DFT results

According to PET-OMAD-S (machine-learned potential), tetragonal LiLaAg2 (space group P4/mmm) has a volume of 22.9 Å³ per atom.
At the PET-OMAD-S (machine-learned potential) level, purple plague (AuAl2) (space group Fm-3m) shows a volume of 18.0 Å³ per atom. Measurements on AuAl2 (Fm-3m) find a volume of 18.00 Å³/atom (diffraction).
According to PET-OMat-S (machine-learned potential), tetragonal VCoB2 (space group I-4m2) has a volume of 8.5 Å³ per atom.
At the GGA-PBEsol level, HgZn3Te4 (space group Cm) shows a volume of 29.5 Å³ per atom.
At the PET-OMAD-S (machine-learned potential) level, Ba3NBi (space group Pm-3m) shows a volume of 33.0 Å³ per atom.
According to GGA-PBE, LaAu3SnAl (space group P2/m) has a volume of 22.0 Å³ per atom.
At the r²SCAN level, GaInN2 (space group P3m1) shows a volume of 13.4 Å³ per atom.
According to r²SCAN, orthorhombic Cu2Ag4GaSn (space group Amm2) has a volume of 16.4 Å³ per atom.
According to GGA-PBEsol, BaNiS2 (space group P4/nmm) has a volume of 20.6 Å³ per atom. Measurements on BaNiS2 (P4/nmm) find a volume of 21.82 Å³/atom (diffraction).
At the GGA-PBE level, monoclinic GaAl3O6 (space group Cm) shows a volume of 10.0 Å³ per atom.
At the PBE+D3(BJ) level, 2H-silicon carbide (space group P6_3mc) shows a volume of 10.2 Å³ per atom. Experimentally, it has a volume of 10.34 Å³/atom (diffraction).
At the PET-OMat-S (machine-learned potential) level, monoclinic Li3Mg2 (space group C2/m) shows a volume of 20.7 Å³ per atom.
At the PET-MAD-S 1.6 (machine-learned potential) level, rhombohedral Sn3Ge3C2 (space group R3m) shows a volume of 20.8 Å³ per atom.
According to GGA-PBE, Pt (space group Fm-3m) has a volume of 15.7 Å³ per atom. Measurements on it find a volume of 15.09 Å³/atom (diffraction).
According to DFT-LDA, NiSO (space group R3m) has a volume of 12.3 Å³ per atom.
According to r²SCAN, orthorhombic RuCo2NiSi8 (space group Pmmm) has a volume of 13.2 Å³ per atom.
According to CHGNet 0.3.0 (machine-learned potential), orthorhombic VSn3O8 (space group Immm) has a volume of 12.0 Å³ per atom.
At the GFN1-xTB (tight binding) level, Si3Ge (space group Fmm2) shows a volume of 23.7 Å³ per atom.
At the MACE-MPA-0+D3(BJ) (machine-learned potential) level, trigonal Rb2LiFeF6 (space group P-3m1) shows a volume of 16.4 Å³ per atom. In the lab, Rb2LiFeF6 (R-3m) shows a volume of 14.37 Å³/atom (diffraction).
At the r²SCAN+D3(BJ) level, monoclinic BiSb3Se3Te3 (space group Cm) shows a volume of 30.4 Å³ per atom.
At the GGA-PBE level, orthorhombic WRuO4 (space group Cmmm) shows a volume of 11.0 Å³ per atom.
According to GGA-PBE, AlAg (space group R-3m) has a volume of 17.0 Å³ per atom.
At the PET-MAD-S 1.6 (machine-learned potential) level, B1 lutetium mononitride shows a volume of 13.1 Å³ per atom. In experiments on it, the volume is 13.53 Å³/atom (diffraction).
According to GGA-PBEsol, cubic V12FeCoNi2 (space group Fm-3) has a volume of 12.1 Å³ per atom.